Computed values

Task: estimate the BEEF-vdW result for BaMgAg2 (space group R-3m, no. 166).
Answer: cell volume per atom 29.7 Å3/atom

Task: estimate the MACE-MPA-0 (machine-learned potential) result for Ag4S3 (space group I41/amd, no. 141).
Answer: cell volume per atom 25.1 Å3/atom

Q: What does Stillinger-Weber (force field) give for CdS (cadmium(II) sulfide) (space group P42/mnm, no. 136) (-3.6% [110] uniaxial strain)?
A: The cell volume per atom is 26.8 Å3/atom.
When unstrained CdS (F-43m) is measured, the volume is 24.81 Å³/atom (diffraction).

Task: estimate the HSE06 result for Ca2Ir (space group Fm-3m, no. 225).
Answer: cell volume per atom 27.2 Å3/atom

Q: What does r2SCAN give for Ga2AlPAs2 (space group P3m1, no. 156) (at a pressure of 8 GPa)?
A: The cell volume per atom is 20.2 Å3/atom.

Q: What does r2SCAN give for Ga3Al2Bi3Sb2 (space group C2, no. 5)?
A: The cell volume per atom is 30.9 Å3/atom.

Q: What does PBEsol give for Ti2CrFe (space group Fm-3m, no. 225)?
A: The cell volume per atom is 13.0 Å3/atom.

Task: estimate the TM result for full-Heusler Sr2AuBi.
Answer: cell volume per atom 30.7 Å3/atom